Calculated properties

orthorhombic BaSr7Ca5 (Imm2)
functional: r²SCAN
magnetisation μ_0M: 0.014 T
spin polarisation P(E_F): 12 %

Ti5VPd4 (P4/mmm)
functional: r²SCAN
magnetisation μ_0M: 0.080 T
spin polarisation P(E_F): 5 %

double perovskite Ca2MnReO6
functional: r²SCAN+U
magnetisation μ_0M: 0.39 T
spin polarisation P(E_F): -100 %

tetragonal Fe3Rh2 (I4/mmm)
functional: r²SCAN
magnetisation μ_0M: 2.04 T
spin polarisation P(E_F): -70 %
experiment: Fe0.6Rh0.4 (alloy): saturation moment per atom = 2.26 μB (0 K)

monoclinic Ca2LaPtO6 (P21/c)
functional: r²SCAN
magnetisation μ_0M: 0.085 T
spin polarisation P(E_F): -99 %

monoclinic NaNpO(PO4) (C2/c)
functional: r²SCAN+U
magnetisation μ_0M: 0.30 T

monoclinic Sc3Zn4Al2 (C2/m)
functional: r²SCAN
magnetisation μ_0M: 0.056 T
spin polarisation P(E_F): 10 %

trigonal BaLa2Mn3O9 (P-3c1)
functional: r²SCAN+U
magnetisation μ_0M: 0.71 T
spin polarisation P(E_F): 100 %

tetragonal CeTiGe (I4/mmm)
functional: r²SCAN
magnetisation μ_0M: 0.51 T
spin polarisation P(E_F): 66 %

rhombohedral Rb12PuO7 (R-3)
functional: r²SCAN+rVV10
magnetisation μ_0M: 0.015 T
spin polarisation P(E_F): -1 %

monoclinic Na2CrSiO4(CO3) (P21/m)
functional: r²SCAN+U
magnetisation μ_0M: 0.16 T

orthorhombic Cs2CuBr3Cl (Immm)
functional: r²SCAN+rVV10
magnetisation μ_0M: 0.051 T
spin polarisation P(E_F): -79 %

trigonal CsTlNpF6 (P312)
functional: r²SCAN+U
magnetisation μ_0M: 0.15 T

hexagonal LaMn2Pt3 (P6/mmm)
functional: r²SCAN
magnetisation μ_0M: 0.88 T
spin polarisation P(E_F): -20 %

MnNi9Ga2 (P4/mmm)
functional: r²SCAN
magnetisation μ_0M: 0.64 T
spin polarisation P(E_F): -29 %

FeRuIrAl (F-43m)
functional: r²SCAN
magnetisation μ_0M: 0.90 T
spin polarisation P(E_F): 69 %

Ta4MoSe10 (Cm)
functional: r²SCAN+rVV10
magnetisation μ_0M: 0.065 T
spin polarisation P(E_F): 15 %

orthorhombic CrNiAs (Pnma)
functional: r²SCAN
magnetisation μ_0M: 0.89 T
spin polarisation P(E_F): 46 %
experiment: CrNiAs (P-62m): net moment = 0.37 μB/atom (at 4.2 K, from magnetisation, by an Arrott plot, on a polycrystal)

cubic VMnCoSi (F-43m)
functional: r²SCAN
magnetisation μ_0M: 0.26 T
spin polarisation P(E_F): 100 %

cubic Rb2LiEuI6 (Fm-3m)
functional: r²SCAN+rVV10
magnetisation μ_0M: 0.17 T
spin polarisation P(E_F): 74 %

monoclinic Ni5Rh2Cu2 (C2/m)
functional: r²SCAN
magnetisation μ_0M: 0.63 T
spin polarisation P(E_F): -64 %

MnSeAt (Pmmn)
functional: r²SCAN+rVV10
magnetisation μ_0M: 0.53 T
spin polarisation P(E_F): 100 %

monoclinic Y6CTe2 (P21/c)
functional: r²SCAN+rVV10
magnetisation μ_0M: 0.072 T
spin polarisation P(E_F): -6 %

YFe5Al7 (Imm2)
functional: r²SCAN
magnetisation μ_0M: 0.65 T
spin polarisation P(E_F): -23 %
experiment: YFe5Al7 (I4/mmm): saturation moment per atom = 0.446 μB (iron magnetization per formula unit)

monoclinic VBr4F6 (P21/c)
functional: r²SCAN+rVV10
magnetisation μ_0M: 0.056 T

Sc2RuGa3 (P63/mmc)
functional: r²SCAN
magnetisation μ_0M: 0.057 T
spin polarisation P(E_F): 23 %

Cu3MgCo4O12 (Im-3)
functional: r²SCAN+U
magnetisation μ_0M: 0.026 T
spin polarisation P(E_F): -33 %

hexagonal Gd3WO6(BO3) (P63)
functional: r²SCAN
magnetisation μ_0M: 0.48 T

trigonal NaTlRuF6 (P312)
functional: r²SCAN
magnetisation μ_0M: 0.14 T

orthorhombic SrLaRh2O6 (Imm2)
functional: r²SCAN
magnetisation μ_0M: 0.095 T
spin polarisation P(E_F): -97 %

monoclinic TlNpBr4 (C2/c)
functional: r²SCAN+rVV10
magnetisation μ_0M: 0.22 T

monoclinic VFePt3 (C2/c)
functional: r²SCAN
magnetisation μ_0M: 0.38 T
spin polarisation P(E_F): -22 %